Task: estimate the DFT (r2SCAN) result for NaYO2 [P63/mmc] (-1% uniaxial strain along [11-20]).
Answer: average strain perpendicular to the loading direction 0.203 %

Task: estimate the DFT (PBEsol) result for WP2 [C2/m].
Answer: bulk resistivity at room temperature 45.1 μΩ·cm

Q: What does HSE06+D3(BJ) give for Nb2 S1 Se1 Ti2 [Imma]?
A: The electronic density of states near the Fermi level (within about 0.4 eV) is 0.430 states/eV per atom.

Task: estimate the DFT (LDA) result for C2HgN2Te2 [P21/c] (remark: without LO-TO splitting).
Answer: highest Γ-point phonon frequency 2148 1/cm

Task: estimate the PET-OMAD-S (machine-learned potential) result for ordered Cs2S0.5Se0.5 [R-3m].
Answer: modulus of rigidity (Hill average) 3.57 GPa, isotropic Young's modulus in the Voigt–Reuss–Hill (VRH) scheme 9.85 GPa, c11 18.73 GPa, c12 10.74 GPa, c13 11.49 GPa and c33 17.37 GPa

Q: What does DFT (r2SCAN) give for Al6 As4 In1 Sb3 [C2/m]?
A: The D_calc is 5.286 g/cm^3, the mean distance to the closest neighbouring atom is 2.657 Å, the cell parameter a is 12.92 Å, the b is 3.829 Å, the c lattice constant is 11.97 Å and the interaxial angle β in the conventional cell is 92.92 deg.

Task: estimate the DFT (r2SCAN) result for K2NiF4-type Rb2ZnF4.
Answer: mean atomic volume 16.7 Å³ per atom

Task: estimate the HSE06+D3(BJ) result for Hf1 S3 [P21/m] (-4.5% uniaxial strain parallel to [010]).
Answer: theoretical minimum direct energy gap 1.569 eV
Measurements on Hf1 S3 (monoclinic ZrSe3-type, P21/m) find a smallest direct gap of 2.3 eV (nanostructure, UV-vis-NIR absorption).

Task: estimate the DFT (r2SCAN) result for Cu1 S1 Sb1 [C2/m] (P = 3 GPa).
Answer: electronic density of states near the Fermi level (within about 0.2 eV) 0.650 states/eV per atom

Q: What does DFT (LDA) give for Al1 Fe2 Zr2 [Immm] (+3% uniaxial strain parallel to [100])?
A: The electronic density of states near the Fermi level (within about 0.2 eV) is 0.762 states/eV per atom, the energy difference ΔE with respect to the unstrained lattice is 5.774 meV atom⁻¹ and the σ (uniaxial, tension positive) is 4.037 GPa.

Task: estimate the DFT (r2SCAN) result for Co3 Fe2 Ge1 [P-3m1] (-3% uniaxial strain parallel to [0001]).
Answer: electronic density of states near the Fermi level (within about 0.2 eV) 0.251 states/eV per atom, spin polarization near the Fermi level 15.79 %, maximum local spin moment 3.132 μB, energy difference ΔE with respect to the unstrained lattice 12.36 meV atom⁻¹ and σ (uniaxial, tension positive) -11.81 GPa

Q: What does DFT (r2SCAN) give for Si3Ge2Sn [I-4m2] (-1.2% uniaxial strain along [001])?
A: The theoretical minimum direct energy gap is 0.357 eV.

Task: estimate the HISS result for Al2 Mn1 Pb1 [I4/mmm].
Answer: theoretical band gap 0.00 eV

Task: estimate the PET-OMAD-S+D3(BJ) (machine-learned potential) result for Rb1 S1 Se1 Y1 [R3m].
Answer: bulk modulus K 47 GPa

Q: What does DFT (r2SCAN) give for LiCuAl2Se4 [I-4]?
A: The mean atomic volume is 22.2 Å³ per atom.

Task: estimate the hybrid DFT (HSE06) result for Ag3AuS2 [R32].
Answer: theoretical minimum direct energy gap 2.386 eV

Task: estimate the DFT (PBEsol) result for Mo1 Nb4 [I4/m] ((001) biaxial strain, ε∥ = +1%, ε⊥ = 0).
Answer: frequency of the lowest Γ-point optical mode (negative values denote imaginary frequencies) 162.9 1/cm

Q: What does Stillinger-Weber (force field) give for Hg6 S3 Se2 Te1 [P31m] (remark: without LO-TO splitting)?
A: The highest Γ-point phonon frequency is 335 1/cm.

Q: What does r²SCAN-L give for C1 Mo4 N1 Si2 [P-3m1]?
A: The formation energy is -0.10 eV atom⁻¹.

Q: What does DFT (PBEsol) give for NaAlVO4 [I-4] (remark: without LO-TO splitting)?
A: The highest Γ-point phonon frequency is 854 1/cm.

Task: estimate the GFN1-xTB (tight binding) result for Pb2SeTe [R-3m] (+3% biaxial strain in the (0001) plane).
Answer: mean atomic volume 28.4 Å³ per atom

Task: estimate the DFT (r2SCAN) result for Al1 Mo1 Zn2 [P4/mmm] (+4.5% [100]/[001] shear strain).
Answer: frequency of the lowest Γ-point optical mode (negative values denote imaginary frequencies) 166.8 1/cm

Q: What does DFT (PBEsol) give for Co1 Pt1 Zn1 Zr1 [F-43m] (lattice fixed to that of ZrCoNiZn)?
A: The frequency of the lowest Γ-point optical mode (negative values denote imaginary frequencies) is 172.0 1/cm.

Task: estimate the DFT (r2SCAN) result for C2 Sc1 Y3 [R-3m].
Answer: electronic density of states near the Fermi level (within about 0.4 eV) 0.702 states/eV per atom, highest Gamma-point phonon wavenumber of the calculated cell 526.8 1/cm and ΔH_mix relative to Y2C (R-3m) and Sc2C (R-3m) 20.05 meV atom⁻¹